Simulation summary

r2SCAN+D3(BJ)-ATM gives orthorhombic ZrZnO3 in Pnma a volume of 11 Å³/atom. PBEsol gives hexagonal AlZn3 in P63/mmc a volume of 15 Å³/atom. optB88-vdW predicts that cubic HfMg6O8 in Fm-3m has a volume of 11 Å³/atom. r2SCAN+D3(BJ) predicts that monoclinic SnHfS2Se2 in Cm (-1.5% [001] uniaxial strain) has a volume of 24 Å³/atom. HSE03 predicts that Nb2Ru3Co in R-3m has a volume of 14 Å³/atom. r²SCAN predicts that orthorhombic AlTa5 in Cmmm has a volume of 18 Å³/atom. PBEsol gives cubic NbInMg4O8 in F-43m a volume of 11 Å³/atom. PET-MAD-S 1.6 (machine-learned potential) gives orthorhombic Au8WMo in Cmmm a volume of 17 Å³/atom. r²SCAN predicts that LaO2 in C2/m has a volume of 15 Å³/atom. GFN1-xTB (tight binding) gives orthorhombic Si4CGe3 in Amm2 (at 9 GPa) a volume of 18 Å³/atom. Stillinger-Weber (force field) predicts that trigonal Zn2CdS3 in P3m1 (+2.4% (11-20) biaxial strain) has a volume of 22 Å³/atom. MS0 gives tetragonal PtTiSr in P4/nmm a volume of 25 Å³/atom. HSE06+D3 gives Ca3AtI5 in R3 a volume of 43 Å³/atom. PBEsol gives Ga2AlSb3 in I-4m2 (+1.2% uniaxial strain along [100]) a volume of 29 Å³/atom. MACE-MPA-0 (machine-learned potential) predicts that trigonal Zn7MgO8 in P3m1 (+1.5% (0001) biaxial strain) has a volume of 13 Å³/atom. r²SCAN predicts that tetragonal PdNiLaAs2 in I-4m2 (+1% (110) biaxial strain) has a volume of 19 Å³/atom. rSCAN predicts that tetragonal CdKI2Br in P4/mmm has a volume of 39 Å³/atom. HSE06 predicts that RuCuAl6 in Fm-3m has a volume of 14 Å³/atom. PBEsol gives tetragonal TiAg2BeS4 in I-42m a volume of 20 Å³/atom. PBEsol predicts that monoclinic Sb4Al4P3As5 in Cm has a volume of 26 Å³/atom. PBEsol gives BeZn3S4 in P-43m a volume of 18 Å³/atom. In experiments on SiO2 (P3121) at ambient pressure, the volume is 12.62 Å³/atom (diffraction). SevenNet-0 (machine-learned potential) gives rhombohedral SiO2 in R32 (at 5 GPa) a volume of 15 Å³/atom. HSE06 gives orthorhombic CdBe2SSe2 in Cmc21 a volume of 19 Å³/atom. rMS-RPBEl gives Si2GeGa in Cm a volume of 19 Å³/atom. PBEsol predicts that monoclinic Cu2BeBrCl3 in Cm (-2.4% (010) biaxial strain) has a volume of 20 Å³/atom. LDA gives β-KrF2 (at 2 GPa) a volume of 16 Å³/atom. r²SCAN gives La2PtSe in P4/mmm a volume of 28 Å³/atom. r²SCAN gives orthorhombic Pb2BaF6 in Immm a volume of 18 Å³/atom. PBEsol predicts that Zr2Ag3 in I4/mmm has a volume of 19 Å³/atom. PBEsol gives rhombohedral GeC in R-3m a volume of 12 Å³/atom. r²SCAN predicts that monoclinic NbLaSr2O6 in C2/m has a volume of 15 Å³/atom. PET-OMAD-S (machine-learned potential) predicts that tetragonal Ga4Mg4P3N in I4mm has a volume of 18 Å³/atom.